{"formula": "La3GeS2", "sg": "P-3m1", "case": "(11-20) surface, 4.2 Å film", "xc": "r²SCAN+SOC", "remark": "doubtful", "density of states within about 0.2 eV of the Fermi energy [states/eV per atom]": 0.470}
{"formula": "Sr₃Pt₄Zn₄", "sg": "I4̄2m", "case": "neutral carbon at an interstitial site (Cᵢ), 33-atom cell", "xc": "HSE", "density of states within about 0.4 eV of the Fermi energy [states/eV per atom]": 0.312}
{"formula": "NbFePd₁₄", "sg": "P4/mmm", "xc": "BEEF-vdW", "density of states within about 0.4 eV of the Fermi energy [states/eV per atom]": 1.018, "spin polarization near the Fermi level [%]": -12.58, "max. atomic spin moment m_s [μ_B]": 3.239}
{"formula": "K₂Pd₂CoS₄", "sg": "Fmmm", "case": "(110) face, 10.5 Å film", "xc": "HISS", "remark": "doubtful: this k-mesh is coarse for a metal", "ionization energy [eV]": 4.9}
{"formula": "Zn3S2Te", "sg": "Cc", "case": "P substituting for S (site 1 of 2), 1 in 12", "xc": "r²SCANh", "theoretical widest band gap in the vicinity of the Fermi level [eV]": 2.257, "theoretical ε(lowest unoccupied) − ε(highest occupied) [eV]": 0.000}
{"formula": "MgSc₅Ir₄", "sg": "P4/mmm", "case": "(110) face, 8.9 Å film", "xc": "HISS", "remark": "doubtful: it includes the strain energy of another functional's geometry", "specific surface energy [J/m2]": 1.9}
{"formula": "FeCo₂Ga₄", "sg": "I4/mmm", "xc": "BEEF-vdW", "remark": "doubtful: the run may have ended in a false, metastable or unconverged electronic or spin state", "density of states within about 0.4 eV of the Fermi energy [states/eV per atom]": 0.590, "max. atomic spin moment m_s [μ_B]": 0.007}
{"formula": "OsClBr₃", "sg": "Cc", "case": "neutral chlorine-on-bromine antisite (Cl_Br) (site 2 of 3), 30-atom cell, from the pure elements", "xc": "r²SCAN+rVV10", "formation energy [eV]": -0.2}
{"formula": "Mg₂YPd₄Al", "sg": "R3̄m", "case": "(112̄0) face, 11.3 Å film", "xc": "r²SCAN+D3(BJ)", "E_vac − E_F [eV]": 3.9}
{"formula": "LaAuS₂", "sg": "Pnnm", "case": "nitrogen atom occupying a sulfur lattice site (N_S), 1 in 16", "xc": "r²SCAN", "remark": "doubtful", "substitution energy [eV]": 3.3}
{"formula": "VIr₃", "sg": "P6₃/mmc", "case": "(0001) face, 8.6 Å film", "xc": "r²SCAN", "density of states within about 0.2 eV of the Fermi energy [states/eV per atom]": 0.760}
{"formula": "Li₂PtAl", "sg": "F4̄3m", "case": "(110) face, 6.4 Å film", "xc": "GGA-PBEsol", "E_vac − E_F [eV]": 3.9}
{"formula": "Sr2Ag", "case": "(101) film, about 10 Å thick", "xc": "HSE", "density of states within about 0.2 eV of the Fermi energy [states/eV per atom]": 0.768}
{"formula": "Cd₂SPo", "sg": "I4̄2d", "case": "(110) face, 4.4 Å film", "xc": "r²SCAN", "specific surface energy [J/m2]": 0.2}
{"formula": "B₇N₄P₃", "sg": "Cm", "case": "2D form, 1 layer", "xc": "HISS", "theoretical electronic band gap [eV]": 2.6}
{"formula": "AgCuIn₂Se₄", "sg": "I4̄2m", "case": "(100) face, 14.8 Å film", "xc": "HSEsol", "theoretical minimum direct band gap [eV]": 0.821, "experimental value": "AgCuIn2Se4 (alloy, I-42d): band gap = 1.14 eV (film, optical absorption)"}
{"formula": "BaRh₂Ge₂", "sg": "I4/mmm", "case": "arsenic atom occupying a germanium lattice site (As_Ge), 10% As", "xc": "r²SCAN", "density of states within about 0.4 eV of the Fermi energy [states/eV per atom]": 0.327}
{"formula": "ordered LiBa₀.₅Sr₀.₅Sb", "sg": "P3̄m1", "case": "neutral strontium-on-barium antisite (Sr_Ba), 24-atom cell", "xc": "r²SCAN+D3(BJ)", "theoretical widest band gap in the vicinity of the Fermi level [eV]": 1.091, "theoretical ε(lowest unoccupied) − ε(highest occupied) [eV]": 1.091}
{"formula": "Pt₆Ga₈Ge", "sg": "R3̄", "xc": "PET-OMAD-S (machine-learned potential)", "bulk modulus B_0 [GPa]": 141}
{"formula": "HfZr3Se8", "sg": "R-3m", "case": "sheet, 2 layers", "xc": "rev-vdW-DF2", "ionization energy [eV]": 5.8}
{"formula": "HfSeHBr", "sg": "R3m", "xc": "r²SCAN+SOC", "CBM effective mass [mₑ]": 0.67}
{"formula": "Ru₅Rh₂Al₇", "sg": "P2/m", "case": "zinc atom occupying an aluminum lattice site (Zn_Al) (site 3 of 4), 1 in 14", "xc": "r²SCAN+rVV10", "density of states within about 0.4 eV of the Fermi energy [states/eV per atom]": 0.605}
{"formula": "Sc2NO", "sg": "R-3m", "case": "neutral Sc vacancy, 28-atom cell, from the pure elements", "xc": "mBEEF", "remark": "doubtful: it includes the strain energy of another functional's geometry", "formation energy [eV]": 1.6}
{"formula": "rutile tungsten dioxide", "xc": "PET-OMAD-S (machine-learned potential)", "cell volume per atom [A^3/atom]": 11, "experimental value": "WO2 (P21/c): volume = 11.09 Å³/atom (diffraction)"}
{"formula": "URuB₄", "sg": "Cmmm", "xc": "r²SCAN", "density of states within about 0.4 eV of the Fermi energy [states/eV per atom]": 0.836}
{"formula": "Ti4CrCN4", "sg": "C2/m", "case": "neutral N vacancy (next to 1 Cr and 5 Ti), 30-atom cell, from the pure elements", "xc": "HSE", "remark": "not the ground state; doubtful: it includes the strain energy of another functional's geometry", "formation energy [eV]": 2.6}
{"formula": "Fr₃KBr₃Cl", "sg": "Amm2", "xc": "r²SCAN", "bulk modulus B_0 [GPa]": 13}
{"formula": "HfTi2C", "sg": "Cmmm", "case": "(100) surface, 6.9 Å film", "xc": "mBEEF", "density of states within about 0.2 eV of the Fermi energy [states/eV per atom]": 1.035}
{"formula": "VPd₇", "sg": "I4/mmm", "case": "(100) face, 9.7 Å film", "xc": "r²SCAN+rVV10", "remark": "doubtful", "E_vac − E_F [eV]": 4.9}
{"formula": "Sc2SeS", "sg": "P63/mmc", "case": "(11-20) surface, 9.2 Å film", "xc": "DFT-LDA", "E_vac − E_F [eV]": 3.4}
{"formula": "Sc3S2", "sg": "R-3m", "case": "neutral S vacancy, 35-atom cell", "xc": "vdW-DF3-opt2", "density of states within about 0.4 eV of the Fermi energy [states/eV per atom]": 0.853}
{"formula": "calcium tellurate (CaTeO₄)", "sg": "Pbcn", "xc": "mBEEF", "theoretical widest band gap in the vicinity of the Fermi level [eV]": 3.219, "theoretical ε(lowest unoccupied) − ε(highest occupied) [eV]": 3.219}